DFT results

Al5BN6 (space group P3m1), pressurized to 10 GPa | r²SCAN | cell parameter a 2.990 Å | cell length c 14.43 Å | ρ_calc 3.416 g/cm³ | nearest-neighbor distance averaged over all atoms 1.778 Å | minimum first-shell distance around N 1.503 Å | longest N–X distance (X = first-shell neighbor) 1.877 Å
Hf2SiN4 (space group I-42d), keeping the Ge2SiN4 lattice | PBE (remark: doubtful) | hole effective mass m_h* harmonically averaged over directions 2.047 m_e
MnFe2Co2 (space group Fmmm), (001)-plane biaxial strain: +1.5% | PBEsol (remark: doubtful) | energy relative to the unstrained structure 5.285 meV atom⁻¹
CoAg2 (space group P-3m1) | PBEsol (remark: not the ground state) | volume 14.7 Å³/atom
Sc2Pd2Pb (space group P4/mbm) | PET-OMat-S (machine-learned potential) | bulk elastic modulus 93 GPa
C15 NbCr2 (space group Fd-3m), +1% biaxial strain in the (111) plane | PET-OMat-S (machine-learned potential) | volume 14.1 Å³/atom [expt.: unstrained NbCr2 (Fd-3m): volume 14.13 Å³/atom (diffraction)]
GeGaSbTe4, freestanding sheet | PBE | density of states within about 0.2 eV of the Fermi energy 0.379 states/eV per atom
LaScO3 (space group P3m1) | PBE (remark: without LO-TO splitting) | maximum zone-center phonon frequency (no LO-TO splitting) 570 cm-1
Pb2Nb2O7 (space group Fd-3m), -2.4% biaxial strain parallel to (001), zero out-of-plane strain | PBE | average in-plane stress (tensile positive) -8.978 GPa
ordered Mg0.75Zn0.25O (space group R-3m), +0.5% axial strain in the [0001] direction | PBE+D3(BJ) | calculated band-gap energy 3.29 eV
In3AlO6 (space group R3) | SevenNet-l3i5 (machine-learned potential) (remark: without LO-TO splitting) | maximum zone-center phonon frequency (no LO-TO splitting) 614 cm-1
ZrSi2Ge3 (space group I-4m2) | PBE | enthalpy of formation 0.23 eV atom⁻¹
Cd3SiO5 (space group P4/nmm), (001)-plane biaxial strain: +1% | PBE+D3 (remark: doubtful) | hole effective mass m_h* harmonically averaged over directions 1.152 m_e
Y2ScInN4 (space group R3m), (0001)-plane biaxial strain: -1.5% | PBE | ε_⊥ (normal to the (0001) plane) 0.777 %
RuCoPdSi6 (space group P3m1) | PBE | density of states within about 0.2 eV of the Fermi energy 0.343 states/eV per atom
HfZr2Nb2N5 (space group R3m), (0001)-plane biaxial strain: +1.6% | optB86b-vdW | calculated band-gap energy 0.00 eV
GeBi2Te4, sheet | HSE06@PBE | IP 5.34 eV
Ge2SiN4 (space group R3m) | PBE | volume 9.7 Å³/atom
α-MnS (space group Fm-3m) | PBE (remark: not the ground state) | cell parameter a 5.089 Å | ρ_calc 4.385 g/cm³ | nearest-neighbor distance averaged over all atoms 2.544 Å | minimum first-shell distance around Mn 2.544 Å | longest Mn–X distance (X = first-shell neighbor) 2.544 Å [expt.: a = 5.214 Å (halite type), density 4 g/cm³ (green form)]
Sc4AlGaN6 (space group C2/m) | SevenNet-l3i5 (machine-learned potential) | softest optical mode frequency at q = 0 (negative if unstable) 92.19 cm-1
Mg2Zn2STe3 (space group Pmm2), on the lattice of Mg2Cd2STe3 | r²SCAN | nearest-neighbor distance averaged over all atoms 2.627 Å | ⟨d⟩ from the Zn site to its 4 NNs 2.694 Å
Cd5ZnS5Se (space group P2), -3% axial strain in the [001] direction | PBEsol | hole effective mass m_h* harmonically averaged over directions 0.275 m_e | energy relative to the unstrained structure 2.474 meV atom⁻¹ | uniaxial stress σ (positive in tension) -0.986 GPa
LaHfFe4Si4 (space group C2/m) | PBE | density of states within about 0.2 eV of the Fermi energy 0.763 states/eV per atom
FeSO4 (space group Cmcm) | PBEsol | net spin moment 0.67 μB per atom
Co3RhAl4 (space group Im-3m) | PBEsol | density of states within about 0.2 eV of the Fermi energy 0.409 states/eV per atom
L11 PdAg (space group R-3m) | PBE | density of states within about 0.2 eV of the Fermi energy 0.493 states/eV per atom | Fermi-surface average of v_F 6.367 10⁵ m/s
ordered Ge0.5Si0.5O2 (space group C2221), keeping the SnSiO4 lattice | PBE | CBM effective mass 0.55 m_e
LiOsSn2O6 (space group Fm-3m) | PBE (remark: without LO-TO splitting) | maximum zone-center phonon frequency (no LO-TO splitting) 771 cm-1
TlBiS2 (space group R-3m), pressurized to 1 GPa | r²SCAN | melting temperature 1129 K [expt.: TlBiS2 (R-3m) at ambient pressure: melting point 1013 K]
InGaAlAs3 (space group P3m1) | PET-MAD-S 1.6 (machine-learned potential) | c44 30.76 GPa | VRH Poisson's ratio 0.265 | Vickers hardness predicted by an empirical model 5.181 GPa | aggregate compressional wave velocity V_P 4.685 km s⁻¹ | transverse acoustic velocity v_T in polycrystalline form 2.648 km s⁻¹ | Debye temperature Θ_D from the average sound velocity 301.2 K
LiMgPtSn (space group F-43m) | PBEsol | ρ_calc 8.681 g/cm³ | nearest-neighbor distance averaged over all atoms 2.778 Å | cell parameter a 6.415 Å | ⟨d⟩ from the Pt site to its 8 NNs 2.778 Å [expt.: a = 6.368 Å (powder X-ray diffraction)]
Al3P2As (space group P3m1), (10-10)-plane biaxial strain: +0.75% | PBEsol (remark: without LO-TO splitting) | maximum zone-center phonon frequency (no LO-TO splitting) 428 cm-1